PET-OMat-S (machine-learned potential) gives MnFe3 in P4/mmm a V/N of 11.2 Å^3/atom.
PBEsol predicts that stannite-type Cu₂MnSnS₄ (under biaxial strain of +0.75% in the (001) plane) has a lattice constant a of 5.456 angstrom, a length of lattice vector c of 10.57 angstrom, a ρ_calc of 4.528 g/cc, an average nearest-neighbour interatomic distance of 2.309 angstrom, a smallest first-neighbour distance of tin of 2.461 angstrom and a distance from tin to the furthest atom in its first coordination sphere of 2.461 angstrom. As measured, unstrained Cu2MnSnS4 (tetragonal, I-42m) has a = 5.548 Å and a density of 4.32 g/cm³ (X-ray density).
PBE+D3(BJ) predicts that vanadium tungsten molybdenum sulfide (V₂WMoS₈) in Pmm2, orthorhombic (under biaxial strain of +0.75% in the (010) plane) has a V/N of 17.0 Å^3/atom.
MACE-MPA-0 (machine-learned potential) gives calcium silicide (CaSi) in P6₃/mmc, hexagonal a V/N of 24.9 Å^3/atom. In experiments on CaSi (Cmcm), the volume is 24.22 Å³/atom (diffraction).
PBEsol predicts that SrLa intermetallic in P-6m2, hexagonal has a ρ_calc of 4.543 g/cc, an average nearest-neighbour interatomic distance of 3.855 angstrom, a lattice constant a of 3.855 angstrom, a length of lattice vector c of 6.434 angstrom and a shortest interatomic distance involving La of 3.855 angstrom.
PBE predicts that a 2D slab of TiSSe has an average nearest-neighbour interatomic distance of 2.461 angstrom, a vertical height h between the lowest and highest atoms of 3.154 angstrom, a lattice constant a of 3.474 angstrom, a cell length b of 6.021 angstrom and an average distance from the Ti site to its 6 nearest neighbors of 2.497 angstrom.
SevenNet-l3i5 (machine-learned potential) gives SnGe₂Si₃N₈ in C2, monoclinic (biaxially strained by +2% in the (001) plane, cell otherwise fixed) a strain energy of 13.27 meV/atom and a mean in-plane stress σ_∥ (positive = tensile) of 9.042 GPa.
rev-vdW-DF2 predicts that Hf2SeTe3 in P3m1 (at 6 GPa) has an electronic density of states near the Fermi level (within about 0.2 eV) of 0.387 states/eV per atom.